Computed values

Compound	Symmetry	System	Functional	Remark	Result
In₃PS₃(1 1 0)	No. 31	-	r²SCAN+rVV10	-	E_surf 0.63 J/m^2
Ag₅Pt	No. 189	-	r2SCAN	-	bulk modulus B 124 GPa
PtSe₄	No. 14	-	r²SCAN+rVV10	-	magnetic moment 0.00 μB per atom
Al₄Fe₃Mn₂	No. 164	-	r2SCAN	-	volumetric mass density 5.44 g cm⁻³; formation energy ΔE_cp relative to the most competing phases 50 meV/atom; cohesive energy 4.10 eV/atom; total DOS at the Fermi energy 0.50 per eV per atom
FeGaTa₄	No. 124	-	r2SCAN	-	average vacancy-set energy 3.09 eV
GeNdPd₂(1 0 1)	No. 62	-	RPBE	on (101), S nearest to Nd, H to Ge	RPBE activation energy for H₂S* dissociation 0.07 eV; RPBE energy of the H₂S dissociation transition state relative to the gas-phase molecule and clean surface -0.366 eV
Al₆CrHf	No. 123	-	r2SCAN	-	bulk modulus B 107 GPa
PtCd	P4/mmm	-	r2SCAN	-	magnetic moment 0.00 μB per atom
LaSiTe₃	No. 148	-	r²SCAN+rVV10	-	magnetic moment 0.00 μB per atom
Ca₂Ga₂Zn₁₅	No. 166	-	r2SCAN	-	magnetic moment 0.00 μB per atom
Ag₇Cd₄Ge₄S₁₆Tl	No. 1	-	r²SCANh	-	cell volume per atom 23.4 A^3/atom
Si₃Sr₅(1 1 2)	No. 140	-	r2SCAN	-	E_surf 0.63 J/m^2
BiO₂Tl	No. 15	-	rev-vdW-DF2	-	calculated direct gap E_g^dir 1.94 eV
Ba₈Nb₇O₂₄	No. 156	-	r2SCAN	with most of the surface rearranged	equilibrium crystal shape (ECS) elongation 1; Wulff shape flatness 1.71; fractional area of the dominant set of symmetry-equivalent faces on the Wulff polyhedron 47 %; mean specific surface energy of the Wulff polyhedron 0.76 J/m^2; energy of formation for a particle 5 nanometres in size -3.044 eV/atom; equilibrium morphology sphericity 0.84
HfN₆Ta₃	No. 11	-	r2SCAN	-	volumetric mass density 13.15 g cm⁻³; formation energy ΔE_cp relative to the most competing phases 49 meV/atom; cohesive energy 7.25 eV/atom; total DOS at the Fermi energy 0.13 per eV per atom
AgPd₆Ta	No. 123	interstitial C	r2SCAN	-	binding energy E_b of one inserted C atom -0.89 eV; relaxation volume Ω_rel of an interstitial carbon atom 8.6 Å^3; change in total cell magnetisation on addition of one carbon atom 0.00 μ_B
TbRh3B2	P6/mmm	-	r2SCAN	-	cell volume per atom 13.1 A^3/atom
Ca₃InPd₃	No. 63	-	r2SCAN	-	shear modulus 22 GPa; Young modulus 59 GPa
AgLi₂Sn(1 1 0)	No. 216	-	r2SCAN	-	E_vac − E_F 4.09 eV
Cl₆RbU	No. 148	-	r²SCAN+rVV10	-	volumetric mass density 3.82 g cm⁻³; formation energy ΔE_cp relative to the most competing phases -74 meV/atom; cohesive energy 3.99 eV/atom
chalcopyrite copper aluminum disulfide	-	-	HSE06 with spin-orbit coupling where it matters, at 300 K	-	m*_DOS,h (HSE06) 1.19 m_e
BaCClNS	No. 11	-	PBEsol ΔSCF, scaled to measurement	-	estimated energy of the first Ce³⁺ 4f–5d absorption band 3.86 eV
NZr₄(0 4 1)	No. 64	-	r2SCAN	-	E_vac − E_F 3.81 eV
C₃Cr₂Nb₂	No. 12	-	r²SCAN+rVV10	-	shear modulus 155 GPa; Young modulus 380 GPa